| Formula | Space group | System | Functional | Remark | Calculated band gap [eV] | measured |
|---|---|---|---|---|---|---|
| tetragonal SiGe | P-4m2, no. 115 | - | B3LYP | - | 1.7 | Si0.5Ge0.5 (alloy, amorphous): optical gap = 1.45 eV (film, hydrogenated a-Si,Ge:H, about 50 at.% Ge, glow discharge, Tauc plot) |
| tetragonal TaNb2Mo3 | I4/mmm, no. 139 | - | MVS | - | 0.0 | - |
| monoclinic Ag2ZnSiO4 | Pc, no. 7 | under biaxial strain of +1% in the (010) plane | HSE06 | - | 2.3 | - |
| orthorhombic CaSnS2 | Imma, no. 74 | - | HSE06 | - | 0.3 | - |
| monoclinic MgCd3Zn2Te6 | Cm, no. 8 | - | HSE06 | - | 1.8 | - |
| face-centered cubic Rn | - | - | HSE03 | - | 5.8 | - |
| tetragonal YUO4 | P4/mmm, no. 123 | under biaxial strain of +1.6% in the (001) plane | PBEsol+U+SOC | doubtful | 0.0 | - |
| triclinic C16H14IN3Se2 | P1, no. 1 | - | HSEsol | - | 3.3 | - |
| tetragonal xenon difluoride (XeF2) | I4/mmm, no. 139 | - | HSE06+D3 | - | 4.8 | - |
| rhombohedral Li7NbO6 | R3, no. 146 | under biaxial strain of -1% in the (11-20) plane | HSE06@PBE | - | 5.8 | - |
| InGaN2 | R3m | - | r²SCAN | - | 0.5 | In0.5Ga0.5N (alloy, wurtzite, P63mc): band gap = 1.75 eV (film, 295 K, optical absorption) |
| RuAsSe | P21 | - | B3LYP | - | 2.2 | - |
| monoclinic Sn2Ge2As3P | C2, no. 5 | - | r²SCAN | - | 0.0 | - |
| monoclinic In3GaN2As2 | Cm, no. 8 | - | HSE06 | - | 0.0 | - |
| monoclinic ZrHf3SSe7 | Cm, no. 8 | - | PBEsol | - | 0.3 | - |
| monoclinic Fe2TeSeS2 | Pm, no. 6 | - | rMS-RPBEl | - | 0.0 | - |
| monoclinic BaLaNiSbO6 | Cm, no. 8 | - | GW (G0W0@HSE06) | doubtful: the step to a band edge, which was taken from another method's bands, may not hold here | 4.5 | - |
| monoclinic IrRhSi2 | P21/m, no. 11 | - | optB88-vdW | - | 0.0 | - |
| monoclinic PbSn4CdSe6 | P2/m, no. 10 | - | PBEsol | - | 0.0 | - |
| cubic CeLi2In | Fm-3m, no. 225 | - | LDA | - | 0.0 | - |
| trigonal Y2Pd4In3 | P-3m1, no. 164 | - | HSE12 | - | 0.0 | - |
| triclinic C3H6N8 | P-1, no. 2 | - | HISS | - | 5.8 | - |
| cubic tellurium hexafluoride (TeF6) | Im-3m, no. 229 | external pressure of 6 GPa | evGW0@r2SCAN | - | 11.1 | - |
| tetragonal SrTaO3 | I4/mcm, no. 140 | +1% [110] uniaxial strain | r²SCAN | - | 0.0 | - |